Computed values

monoclinic P1 Sn1 Sr1 (space group P2<sub>1</sub>/m, monoclinic)
functional: vdW-DF2
remark: doubtful
density of states within about 0.4 eV of the Fermi level: 0.403 states/eV per atom

1T-NbTe<sub>2</sub>
functional: PBEsol+DMFT
largest lasting moment of a d shell in the paramagnet: 0.230 μB
largest instantaneous moment of a d shell: 1.774 μB
mass enhancement of the quasiparticles: 1.149

trigonal Br1 Ca2 H3 (space group P-3m1, trigonal)
functional: PET-OMat-S (machine-learned potential)
remark: without LO-TO splitting
top optical phonon: 1041 cm⁻¹

tetragonal Ba1 Se3 (space group P4/mbm, tetragonal)
functional: DFT (PBEsol)
calculated band gap: 0.82 eV
measured: Ba1 Se3 (P-421m): band gap 1.6 eV (powder, optical absorption edge)

KNaGe2H6 (space group Pm)
functional: DFT (r2SCAN)
mean distance from K to its 9 nearest neighbours: 2.851 Å
mean distance from Na to its 9 nearest neighbours: 2.783 Å

monoclinic Ag2 Au2 O4 Pb1 Sn1 (space group C2, monoclinic), +0.5% (001) biaxial strain
functional: DFT (r2SCAN)
remark: doubtful
mean electronic relative permittivity: 7.690
long-wavelength refractive index (mean over directions): 2.773

NbPd (space group Pmma)
functional: DFT (PBEsol)
energy of formation: -0.30 eV per atom

cubic Cu1 Ga1 Mg1 Pd1 (space group F-43m, cubic)
functional: SG4
elastic constant C44: 70.95 GPa
Poisson's ratio (Hill average): 0.364

cubic In1 Ni1 Sb1 (space group F-43m, cubic)
functional: TM
density of states within about 0.2 eV of the Fermi level: 0.356 states/eV per atom
mean Fermi velocity: 7.193 10⁵ m/s

rhombohedral O9 Se4 (space group R-3, rhombohedral), -3% (0001) biaxial strain
functional: optB88-vdW
volume: 12.1 Å³ per atom

YScGe2O7 (space group C2), -2.4% biaxial strain in the (001) plane
functional: r²SCAN+D3(BJ)-ATM
volume: 12.7 Å³ per atom

L12 ZrPt<sub>3</sub>
functional: PET-OMat-S (machine-learned potential)
lowest optical phonon at the zone centre (negative if imaginary): 107.8 cm⁻¹

trigonal Se2 Te2 V1 W1 (space group P3m1, trigonal)
functional: rVV10
net moment: 0.15 μB per atom

tetragonal ordered HgBr<sub>0.5</sub>I<sub>0.5</sub> (space group P4<sub>2</sub>cm, tetragonal)
functional: r²SCAN+D3(BJ)
density of states within about 0.2 eV of the Fermi level: 0.946 states/eV per atom

orthorhombic ordered Sc<sub>0.75</sub>Ga<sub>0.25</sub>N (space group Pmmm, orthorhombic), +1.6% (010) biaxial strain
functional: DFT (PBEsol)
energy relative to the unstrained cell: 6.752 meV/atom
mean in-plane stress, positive in tension: 6.296 GPa

BaMg2N2 (space group P-3m1), at 12 GPa
functional: PET-OMat-S+D3(BJ) (machine-learned potential)
mean lattice thermal conductivity at 300 K: 9.631 W/(m K)
lattice thermal conductivity across the c axis at 300 K: 10.98 W/(m K)
lattice thermal conductivity along the c axis at 300 K: 6.939 W/(m K)
mean lattice thermal conductivity at 300 K with a single isotope of each element: 9.843 W/(m K)

orthorhombic Ge2 Ir1 (space group Pnnm, orthorhombic)
functional: DFT (PBEsol)
elastic Debye temperature: 332.2 K

trigonal Mg6 O5 Se1 (space group P31m, trigonal)
functional: PET-OMAD-S+D3(BJ) (machine-learned potential)
volume: 13.3 Å³ per atom

trigonal Al1 F1 Li2 O2 (space group P-3m1, trigonal)
functional: PET-OMAD-S (machine-learned potential)
lowest optical phonon at the zone centre (negative if imaginary): 145.8 cm⁻¹
mean lattice thermal conductivity at 300 K: 12.57 W/(m K)
lattice thermal conductivity across the c axis at 300 K: 16.02 W/(m K)
lattice thermal conductivity along the c axis at 300 K: 5.652 W/(m K)
mean lattice thermal conductivity at 300 K with a single isotope of each element: 12.72 W/(m K)

tetragonal Ag1 Ga3 (space group P4/mmm, tetragonal)
functional: DFT (PBEsol)
remark: without LO-TO splitting
top optical phonon: 161 cm⁻¹

trigonal Hg1 Pd1 S2 (space group P3m1, trigonal)
functional: DFT (PBEsol)
lowest optical phonon at the zone centre (negative if imaginary): 21.35 cm⁻¹

trigonal Ga3 Ge2 O14 Pb3 Sb1 (space group P321, trigonal)
functional: hybrid DFT (HSE06)
remark: without LO-TO splitting
top optical phonon: 850 cm⁻¹

FeCo2NiN (space group P4/mmm)
functional: DFT (r2SCAN)
density of states within about 0.2 eV of the Fermi level: 0.635 states/eV per atom
spin polarisation near the Fermi level: -66.72 %
largest spin moment on one atom: 2.772 μB

monoclinic Ni1 Pt4 (space group C2/m, monoclinic)
functional: hybrid DFT (HSE06)
remark: doubtful
volume: 14.6 Å³ per atom